Computed values

LDA predicts that MoSiC₂ (#156) (+0.8% biaxial strain in the (0001) plane) has a mean Fermi velocity of 3.513 10⁵ m/s.
As measured, unstrained BaTiO3 (P4mm) has an electron mass of 6.5 m_e. WC gives rhombohedral barium metatitanate (-0.8% biaxial strain in the (10-10) plane) a mean electron effective mass of 0.68 electron masses.
In the lab, unstrained InSb (zinc blende, F-43m) shows a highest zone-centre phonon of 180 cm⁻¹ (Raman spectroscopy). revPBE+D3(BJ) predicts that wurtzite indium monoantimonide (-1% biaxial strain in the (11-20) plane) (remark: without LO-TO splitting) has a highest zone-center phonon frequency of 186 cm⁻¹.
RPBE gives Zn3InGaO6 (R3m) (+2.4% uniaxial strain along [1-100]) a theoretical smallest direct gap of 1.324 eV.